Q: What does HSE06 give for hexagonal Li6SbAs [P-6m2, No. 187]?
A: The calculated bandgap energy is 0.90 eV.

Task: estimate the r2SCAN result for tetragonal Zr2Al [I4_1/amd, No. 141].
Answer: net spin moment 0.00 μB/atom

Q: What does r2SCAN give for trigonal Li3GdSb2 [P-3m1, No. 164]?
A: The density is 5.39 g/cm3, the energy relative to competing phases is -18 meV atom⁻¹ and the cohesive energy Ec is 3.27 eV/atom.

Task: estimate the HSEsol result for tetragonal LiGaSnS4 [I-4, No. 82].
Answer: net spin moment 0.00 μB/atom

Task: estimate the r2SCAN result for CuBe2AlSe4 [I-4].
Answer: energy relative to competing phases 16 meV atom⁻¹

Q: What does r2SCAN give for rhombohedral NaNb(BO3)2 [R-3, No. 148]?
A: The atomic volume is 10.9 Å³/atom.

Task: estimate the r2SCAN result for CdS2O7 [C2].
Answer: ΔHf -1.40 eV/atom

Q: What does r²SCAN+rVV10 give for orthorhombic RaBiO2I [Cmcm, No. 63]?
A: The density is 7.53 g/cm3, the energy relative to competing phases is -103 meV atom⁻¹ and the cohesive energy Ec is 4.28 eV/atom.

Task: estimate the r²SCAN+U result for cubic RbPdCrF6 [F-43m, No. 216].
Answer: atomic volume 15.2 Å³/atom

Q: What does r2SCAN give for tetragonal MgPd [P4/mmm, No. 123]?
A: The ΔHf is -0.72 eV/atom.

Q: What does r²SCAN+rVV10 give for cubic IrPS [P2_13, No. 198]?
A: The ΔHf is -0.89 eV/atom.

Q: What does PBE give for La3Ir4Si3 [Cmcm]?
A: The modulus of rigidity is 38.5 GPa and the modulus of elasticity in tension is 105 GPa.

Task: estimate the PBE result for tetragonal BaMgIr2Si [P4/nmm, No. 129].
Answer: atomic volume 20.0 Å³/atom

Q: What does PBE give for RbCd(NO2)3 [R3]?
A: The density is 3.34 g/cm3, the energy relative to competing phases is 88 meV atom⁻¹ and the cohesive energy Ec is 3.94 eV/atom.

Q: What does PBE0 give for elpasolite Cs2NaBiF6 [Fm-3m]?
A: The atomic volume is 19.8 Å³/atom.
When it is measured, the volume is 19.40 Å³/atom (diffraction).

Q: What does r2SCAN give for Li7PaO6 [R3] (no spin)?
A: The ΔHf is -2.49 eV/atom.

Q: What does r2SCAN give for cubic MnCoPdAl [F-43m, No. 216]?
A: The net spin moment is 1.26 μB/atom.

Q: What does PBEsol give for NaTl2Bi [P4/mmm]?
A: The net spin moment is 0.00 μB/atom.

Q: What does r2SCAN give for monoclinic CuClF [P2_1, No. 4]?
A: The density is 3.82 g/cm3, the energy relative to competing phases is 77 meV atom⁻¹ and the cohesive energy Ec is 3.24 eV/atom.

Task: estimate the r2SCAN result for SrNi5 [Cmcm].
Answer: net spin moment 0.47 μB/atom

Q: What does HSE06 give for monoclinic LiCd2InS4 [Cm, No. 8]?
A: The calculated smallest direct gap is 2.36 eV, the density is 4.06 g/cm3 and the energy relative to competing phases is 22 meV atom⁻¹.

Q: What does r2SCAN give for tetragonal Ba2IrH5 [P4/nmm, No. 129]?
A: The atomic volume is 16.4 Å³/atom.

Q: What does r²SCAN+U give for tetragonal V3O4 [I4_1/amd, No. 141]?
A: The ΔHf is -2.41 eV/atom.

Q: What does PBE give for rhombohedral IrTe6Br3 [R-3c, No. 167]?
A: The net spin moment is 0.00 μB/atom.

Q: What does r²SCAN, harmonic give for Na2HfO3 [Immm]?
A: The frequency of the lowest-lying optic mode at the Brillouin-zone centre (r²SCAN, imaginary taken as negative) is 77 cm⁻¹, the highest optical phonon frequency at the Gamma point calculated with r2SCAN without LO/TO splitting is 582 cm⁻¹, the ω_min at cell-doubling q-points (r2SCAN, negative if imaginary) is 24 cm⁻¹, the wavenumber of the largest imaginary mode at the r²SCAN level (written as negative, 0 if absent) is 0 cm⁻¹, the highest lattice vibrational frequency from the r2SCAN meta-GGA is 663 cm⁻¹ and the first moment of the normalized r2SCAN phonon density of states is 317 cm⁻¹.

Task: estimate the DD-r²SCANH with spin-orbit coupling result for monoclinic Ge2SiO6 [C2, No. 5].
Answer: calculated bandgap energy 8.39 eV

Q: What does r2SCAN give for monoclinic Zr2V3Si4 [P2_1/c, No. 14]?
A: The atomic volume is 14.9 Å³/atom.

Task: estimate the r²SCAN+D4 result for (C2H8N)2(Br2)Br2 [Pmna].
Answer: density 2.20 g/cm3 and energy relative to competing phases 81 meV atom⁻¹

Task: estimate the r2SCAN result for trigonal Cs3Li5Ge2 [P-3m1, No. 164].
Answer: ΔHf -0.14 eV/atom

Task: estimate the r2SCAN result for tetragonal SnIrO4 [I4_1md, No. 109] (remark: the magnetic order is undecided).
Answer: largest atom-resolved magnetic moment 0.46 μ_B, magnetization 0.17 T, spin polarization ratio at the Fermi energy (absolute value) 59 % and lowest energy among non-FM spin configurations, referenced to FM 2.4 meV per magnetic atom

Task: estimate the HSE06 result for LiAlO2 [Pna21].
Answer: net spin moment 0.00 μB/atom

Q: What does HSE06 give for orthorhombic Na2SiAs2 [Ibam, No. 72]?
A: The calculated smallest direct gap is 1.65 eV.